DFT results

## CuBC4N4 (space group P-43m), -3% uniaxial strain along [001]
DFT-r2SCAN results
static dielectric constant: 3

## VSiW (space group #107)
SCAN+rVV10 results
density of states within about 0.2 eV of the Fermi level: 0.802 states/eV per atom
mean Fermi velocity: 3.880 10⁵ m/s

## TiNbMoGe (space group #99)
MS0 results
formation energy: -0.4 eV per atom

## CsOsF6 (space group #166), on the lattice of FrOsF6
DFT-HSE06 results
remark: without LO-TO splitting
highest zone-center phonon frequency: 690 cm⁻¹

## Ca5B3O9F (space group #8), +1.5% uniaxial strain along [010]
r2SCAN+D3(BJ) results
mean electronic relative permittivity: 2.781
long-wavelength refractive index (mean over directions): 1.668

## ScInAl2N4 (space group #12), +1% biaxial strain in the (001) plane
DFT-HSE06 results
calculated band gap: 3.1 eV

## Nb3VMo4 (space group #123)
rMS-RPBEl results
density of states within about 0.2 eV of the Fermi level: 0.624 states/eV per atom

## full-Heusler MnCo2Al
HISS results
net magnetic moment: 1.9 μB per atom
experiment: saturation moment per atom = 1.002 μB (polycrystal, 4.2 K, magnetisation at 70 kOe)

## Ga2Al3P3As2 (space group #160), -1% biaxial strain in the (0001) plane
r2SCAN+rVV10 results
volume: 21 Å³ per atom

## CaLaNO (space group #160)
DFT-PBEsol results
long-wavelength refractive index (mean over directions): 2.484

## PdNiIn2 (space group #225)
DFT-HSE06 results
elastic constant C44: 58.39 GPa
Poisson's ratio (Hill average): 0.365
longitudinal speed of sound in a polycrystal: 4.269 km/s
transverse speed of sound in a polycrystal: 1.969 km/s
elastic Debye temperature: 260.0 K

## PtPd2In (space group #123)
PET-OMAD-S (machine-learned potential) results
bulk modulus: 166 GPa